r2SCANh run on barium magnesium tetrafluoride (space group Cmc2_1), Zn replacing Mg (ZnMg), 1 out of 4 finished: computed widest gap near the Fermi level = 7.949 eV, computed gap between filled and empty levels = 7.949 eV [observed: undoped BaMgF4 (Cmc21): optical gap = 9.5 eV (absorption onset from transmission and excitation spectra)]